Highest zone-center phonon (calculated without LO-TO splitting), by material and method

### SbPO4 (P21/m)
| source | value | notes |
|---|---|---|
| HSE06 hybrid DFT | 1124 cm⁻¹ | calculated |
| r2SCAN+rVV10 | 1105 cm⁻¹ | calculated |
| measured | 1053 cm⁻¹ | monoclinic layered, powder, 300 K, Raman scattering |

### t-Na3PS4
| source | value | notes |
|---|---|---|
| HSE06 hybrid DFT | 576 cm⁻¹ | calculated |
| rev-vdW-DF2 | 536 cm⁻¹ | calculated |
| DFT-LDA | 556 cm⁻¹ | calculated |
| PBE0 | 578 cm⁻¹ | calculated |
| MS2 | 575 cm⁻¹ | calculated |
| r2SCAN0 | 586 cm⁻¹ | calculated |
| r2SCAN meta-GGA | 560 cm⁻¹ | calculated |
| GGA-PBE | 540 cm⁻¹ | calculated |
| measured | 570 cm⁻¹ | powder, 100 K, Raman |

### Ba3CaNb2O9 (P-3m1)
| source | value | notes |
|---|---|---|
| r2SCAN meta-GGA | 818 cm⁻¹ | calculated |
| r2SCANh | 833 cm⁻¹ | calculated |
| measured | 820.5 cm⁻¹ | powder, 295 K, Raman |

### laurionite (Pb(OH)Cl)
| source | value | notes |
|---|---|---|
| r2SCAN meta-GGA | 3750 cm⁻¹ | calculated |
| measured | 3506 cm⁻¹ | Raman microscopy |

### NbOI2 (C2)
| source | value | notes |
|---|---|---|
| r2SCAN meta-GGA | 511 cm⁻¹ | calculated |
| MACE-MPA-0+D3(BJ) (machine-learned potential) | 430.6 cm⁻¹ | calculated |
| r2SCAN+rVV10 | 462 cm⁻¹ | calculated |
| PBE+D3(BJ) | 415.8 cm⁻¹ | calculated |
| measured | 612 cm⁻¹ | Raman |

### goethite (FeO(OH)) (Pnma)
| source | value | notes |
|---|---|---|
| r2SCAN+U | 3349 cm⁻¹ | calculated |
| measured | 3082 cm⁻¹ | alpha, orthorhombic goethite, single crystal, 300 K, Raman |

### Mg2SnS4 (Pnma)
| source | value | notes |
|---|---|---|
| r2SCAN meta-GGA | 398 cm⁻¹ | calculated |
| measured | 400 cm⁻¹ | Raman |

### CaNb2O6 (Pbcn)
| source | value | notes |
|---|---|---|
| r2SCAN meta-GGA | 906 cm⁻¹ | calculated |
| measured | 904 cm⁻¹ | powder, FT-Raman at room temperature |